Task: estimate the HISS result for Ba2UMnS6 (space group Fm-3m) (+1% uniaxial strain along [110]).
Answer: maximum atom-resolved spin moment 4.148 Bohr magnetons

Q: What does r2SCAN+D3(BJ)+SOC give for trigonal Zr2TiVS8 (space group No. 164)?
A: The maximum atom-resolved spin moment is 1.309 Bohr magnetons and the maximum magnitude of the site-projected orbital moment is 0.016 Bohr magnetons.

Q: What does SCAN give for tetragonal H4Pb2CuO4Br2 (space group No. 99) (with the lattice vectors of H4Pb2CuO4Cl2)?
A: The maximum atom-resolved spin moment is 0.689 Bohr magnetons.

Task: estimate the GGA-PBEsol result for trigonal Sr3MgFe2O9 (space group No. 164) (-1.5% biaxial strain parallel to (0001)).
Answer: maximum atom-resolved spin moment 2.216 Bohr magnetons, energy difference ΔE with respect to the unstrained lattice 5.424 meV/atom and mean in-plane normal stress in the tension-positive convention -4.956 GPa

Q: What does PBE+U give for triclinic V2S3O9 (space group No. 1)?
A: The maximum atom-resolved spin moment is 1.890 Bohr magnetons.

Q: What does DFT-LDA give for TiVPtS6 (space group Cm) (-3% biaxial strain in the (010) plane, other dimensions held)?
A: The maximum atom-resolved spin moment is 0.774 Bohr magnetons, the energy difference ΔE with respect to the unstrained lattice is 13.77 meV/atom and the mean in-plane normal stress in the tension-positive convention is -4.730 GPa.

Q: What does HSE give for hexagonal Zr2FeAl3 (space group No. 194) (remark: not the ground state; doubtful)?
A: The maximum atom-resolved spin moment is 3.194 Bohr magnetons.

Q: What does AK13 give for monoclinic C8H5NiS5 (space group No. 4) (at p = 6 GPa)?
A: The maximum atom-resolved spin moment is 0.429 Bohr magnetons.

Q: What does PBE+U give for triclinic BaLuCr2O6 (space group No. 1)?
A: The maximum atom-resolved spin moment is 2.880 Bohr magnetons.

Q: What does PBEsol+SOC give for tetragonal Ag2CoI4 (space group No. 111) (collinear up-up-down state)?
A: The maximum atom-resolved spin moment is 2.246 Bohr magnetons, the maximum magnitude of the site-projected orbital moment is 0.232 Bohr magnetons and the relative energy vs. the run started with all spins parallel is -5.944 meV per Co atom.

Task: estimate the HSE03 result for monoclinic HfV3O8 (space group No. 12).
Answer: maximum atom-resolved spin moment 1.044 Bohr magnetons

Q: What does GGA-PBEsol give for tetragonal Ba2ScFeO6 (space group No. 123) (parallel spins)?
A: The maximum atom-resolved spin moment is 2.420 Bohr magnetons, the DOS within ~0.4 eV of EF is 0.401 states/eV per atom and the spin polarisation near the Fermi level is -9.52 %.

In the lab, Fe2O3 (Ia-3) shows an ordered moment of 4.02 μB (for Fe, 10 K, neutron powder diffraction).
Task: estimate the HSE result for cubic Fe2O3 (space group No. 206).
Answer: maximum atom-resolved spin moment 4.221 Bohr magnetons

Q: What does mBEEF give for CuSiO3 (space group Pmma) (remark: not the ground state)?
A: The maximum atom-resolved spin moment is 0.718 Bohr magnetons.

Measurements on MnO (Fm-3m) find an ordered moment of 4.61 μB (for Mn, at 2 K, by neutron diffraction, on a powder).
Task: estimate the HSE result for monoclinic MnO (space group No. 8) (at p = 6 GPa).
Answer: maximum atom-resolved spin moment 4.419 Bohr magnetons

Task: estimate the AM05 result for rhombohedral YMn3Al3GaO12 (space group No. 148) (collinear up-up-down state).
Answer: maximum atom-resolved spin moment 3.142 Bohr magnetons and relative total energy (ferromagnetic start = 0) -25.52 meV per Mn atom

Q: What does M06-2X give for monoclinic Mg2Mn2S3Se (space group No. 8)?
A: The maximum atom-resolved spin moment is 4.551 Bohr magnetons.

Task: estimate the HSE result for monoclinic MoTlOCl4 (space group No. 5) (+1% [001] uniaxial strain).
Answer: maximum atom-resolved spin moment 0.861 Bohr magnetons

Q: What does HSE give for rhombohedral FeIn2SnO6 (space group No. 148) (ferromagnetic)?
A: The maximum atom-resolved spin moment is 3.686 Bohr magnetons.

Task: estimate the HSE result for orthorhombic CaTiF5 (space group No. 71) (remark: not the ground state).
Answer: maximum atom-resolved spin moment 0.903 Bohr magnetons

Task: estimate the r²SCAN result for monoclinic Li5IrO4 (space group No. 12) (remark: doubtful: two programs disagree under PBEsol).
Answer: maximum atom-resolved spin moment 1.392 Bohr magnetons

Task: estimate the DFT-LDA result for cubic VF3Cl (space group No. 221).
Answer: maximum atom-resolved spin moment 1.598 Bohr magnetons

Task: estimate the B3LYP result for Mg5Ni3O8 (space group R-3m) (spins parallel).
Answer: maximum atom-resolved spin moment 1.662 Bohr magnetons

Task: estimate the HSE result for cubic Cs2InCrCl6 (space group No. 225) (with the lattice vectors of Cs2InCrBr6).
Answer: maximum atom-resolved spin moment 2.937 Bohr magnetons